Calculated properties

intermetallic ScAu$_{4}$Al$_{3}$ (R$\bar{3}$m)
functional: r²SCAN
colour CIELAB (L*): 83
colour CIELAB (a*): -1
colour CIELAB (b*): 2
colour CIELAB (C*): 3

CaYPt (C2/m)
functional: r²SCAN
mean Bader charge (Ca): 1.27 e
mean Bader charge (Y): 1.38 e
mean Bader charge (Pt): -2.65 e

WRb₂Br₅Cl (Fmm2, orthorhombic)
functional: r2SCAN+U+rVV10
net magnetic moment: 0.0 μB/atom

tungsten cobalt aluminum carbide W$_{9}$CoAl$_{3}$C$_{3}$ (P6$_{3}$/mmc)
functional: r²SCAN
volume: 13 Å³/atom

AuSbAs (P2$_{1}$3)
functional: r²SCAN
states at Fermi level with spin-orbit coupling: 0.47 per eV per atom

zirconium titanium platinum nitride ZrTi$_{2}$PtN (P4/mmm)
functional: r²SCAN
colour CIELAB (L*): 75
colour CIELAB (a*): 0.00
colour CIELAB (b*): 0.00
colour CIELAB (C*): 1

rhombohedral CrCl3 (R-3)
functional: r2SCAN+U+rVV10
elastic constant (C15): -1.8 GPa

Sn$_{4}$Sb$_{2}$AsSe (Fmm2)
functional: r2SCAN+rVV10
electrons per atom (filled shells, Sn 5s): 1.6
band centre from the Fermi level (filled shells, Sn 5s): -6.73 eV
electrons per atom (filled shells, Sn 5p): 2.2
electrons per atom (filled shells, Sb 5s): 1.6
band centre from the Fermi level (filled shells, Sb 5s): -9.38 eV
electrons per atom (filled shells, Sb 5p): 3.3

potassium mercury palladium fluoride KHgPdF$_{6}$ (C2)
functional: r²SCAN
field gradient Vzz (K): 0.75 ×10²¹ V/m²
field gradient's asymmetry (K): 0.98
quadrupole coupling size (K): 1.10 MHz
highest NQR line (K): 0.630 MHz

sodium cerium copper fluoride Na$_{2}$CeCuF$_{8}$ (P$\bar{1}$)
functional: r²SCAN
electron mass (along a): 5.6 m_e

potassium copper thorium sulfide K$_{3}$Cu$_{3}$Th$_{2}$S$_{7}$ (Cmcm)
functional: HSE06
theoretical least direct gap: 2.32 eV
theoretical band gap with spin-orbit coupling: 2.32 eV
theoretical least direct gap with spin-orbit coupling: 2.32 eV
measured: optical gap 2.49 eV (at an unstated temperature, by optical spectroscopy)

Ca2MgSi2O7 (P21/c)
functional: r²SCAN
hole mass (along c): 3.1 m_e
hole mass (along b): 8.1 m_e
hole mass (normal to the bc plane): 37 m_e

intermetallic ZrCu$_{2}$Zn (P6$_{3}$/mmc)
functional: r²SCAN
field gradient Vzz (Zr): -3.24 ×10²¹ V/m²
field gradient's asymmetry (Zr): 0.00
quadrupole coupling size (Zr): 13.8 MHz
highest NQR line (Zr): 4.14 MHz
field gradient Vzz (Cu): 0.61 ×10²¹ V/m²
field gradient's asymmetry (Cu): 0.00

yttrium manganese indium telluride YMnInTe$_{3}$ (Pnma)
functional: r2SCAN+rVV10 shifted to the HSE06 gap
theoretical onset above band gap: 0.18 eV
onset of direct absorption at 10 per μm: 2.24 eV
direct absorption at 589 nm: 4.9 per μm
efficiency of an ideal solar cell 0.5 μm thick by direct absorption: 25.0 %

Ti$_{4}$Zn$_{2}$CN (P$\bar{3}$m1)
functional: r²SCAN
elastic constant (C11): 309 GPa
elastic constant (C12): 83.5 GPa
elastic constant (C13): 62.1 GPa
elastic constant (C33): 258 GPa
elastic constant (C44): 64.0 GPa
elastic constant (C14): -3.9 GPa

KV$_{4}$(P$_{4}$O$_{13}$)(PO$_{4}$)(P$_{2}$O$_{7}$) (P$\bar{1}$)
functional: r2SCAN+U
hole mass (along [111]): 15 m_e

AgSn$_{2}$TeS$_{3}$ (R$\bar{3}$m)
functional: r2SCAN+rVV10
distance to the next valence band: 0.81 eV

radium cobalt americium sulfide RaCoAm$_{2}$S$_{5}$ (I4/mcm)
functional: r²SCAN
volume: 23 Å³/atom

intermetallic YZr (Cmcm)
functional: r²SCAN
formation energy: 0.1 eV/atom

cesium dysprosium chloride Cs$_{2}$DyCl$_{5}$ (Pnma)
functional: r2SCAN+rVV10
hole mass (along b): 1.9 m_e
hole mass (along c): 5.4 m_e
hole mass (along a): 9.8 m_e

Ca2CoAgN (P4/mmm)
functional: r²SCAN
electrons per atom (filled shells, Co 3d): 7.7
band centre from the Fermi level (filled shells, Co 3d): -2.36 eV
electrons per atom (filled shells, Ag 4d): 9.9
band centre from the Fermi level (filled shells, Ag 4d): -5.27 eV
electrons per atom (filled shells, N 2p): 4.5
band centre from the Fermi level (filled shells, N 2p): -4.46 eV

intermetallic Sc$_{8}$Ru$_{2}$Ga (Imm2)
functional: r²SCAN
mean interband ε2 from 800 to 2500 nm: 31

C$_{11}$H$_{12}$ClN (P2$_{1}$)
functional: r2SCAN+rVV10 shifted to the HSE06 gap
onset of direct absorption at 1 per μm: 3.82 eV
theoretical onset above band gap: 0.01 eV
onset of direct absorption at 10 per μm: 3.94 eV
direct absorption at 589 nm: 0.00 per μm
efficiency of an ideal solar cell 0.5 μm thick by direct absorption: 0.2 %

rubidium zinc gold selenide RbZnAuSe$_{2}$ (Cmme)
functional: HSE06
theoretical least direct gap: 2.43 eV
theoretical band gap with spin-orbit coupling: 2.35 eV
theoretical least direct gap with spin-orbit coupling: 2.35 eV

Hf2MnCo3 (R-3m)
functional: r²SCAN
site moments (Hf): -0.37 μB
site moments (Mn): 2.79 μB
site moments (Co): 1.41 μB

HgWO3F2 (P21/m)
functional: HSE06
theoretical least direct gap: 5.10 eV
theoretical band gap with spin-orbit coupling: 4.69 eV
theoretical least direct gap with spin-orbit coupling: 4.96 eV

La$_{5}$Ge$_{3}$Se (P6$_{3}$/mcm)
functional: r²SCAN
resistivity times mean free path along worst axis: 66.4 ×10⁻¹⁶ Ω m²
spin polarisation of current: 79 %

C$_{17}$H$_{18}$N$_{4}$S (P$\bar{1}$)
functional: r2SCAN+rVV10
formation energy: 0.0 eV/atom

C$_{7}$H$_{9}$AgF$_{4}$O$_{4}$S$_{2}$ (P$\bar{1}$)
functional: r2SCAN+rVV10
nearest neighbours (H–O): 1.05 Å
nearest neighbours (H–C): 1.09 Å
nearest neighbours (C–O): 1.22 Å
nearest neighbours (C–F): 1.35 Å
nearest neighbours (C–S): 1.80 Å
nearest neighbours (Ag–S): 2.46 Å

intermetallic Ba$_{4}$MgZn$_{3}$ (P4/mmm)
functional: r²SCAN
plasma frequency: 4.07 eV
rms Fermi velocity: 5.67 ×10⁵ m/s
resistivity times mean free path: 17.4 ×10⁻¹⁶ Ω m²
lowest plasma frequency: 3.95 eV
highest plasma frequency: 4.13 eV
resistivity times mean free path along best axis: 16.9 ×10⁻¹⁶ Ω m²

Yb2Co17 (P63/mmc)
functional: r²SCAN
theoretical band gap with spin-orbit coupling: 0.00 eV

silver phosphate (Ag$_{3}$PO$_{4}$) (C2/c)
functional: r²SCAN
shear modulus: 12.9 GPa
Young's modulus: 36.9 GPa
Poisson ratio: 0.43
density: 6.28 g/cm³
hydrostatic bulk modulus: 78.7 GPa
universal anisotropy index: 1.4
measured: Ag3PO4 (P-43n): density 6.37 g/cm³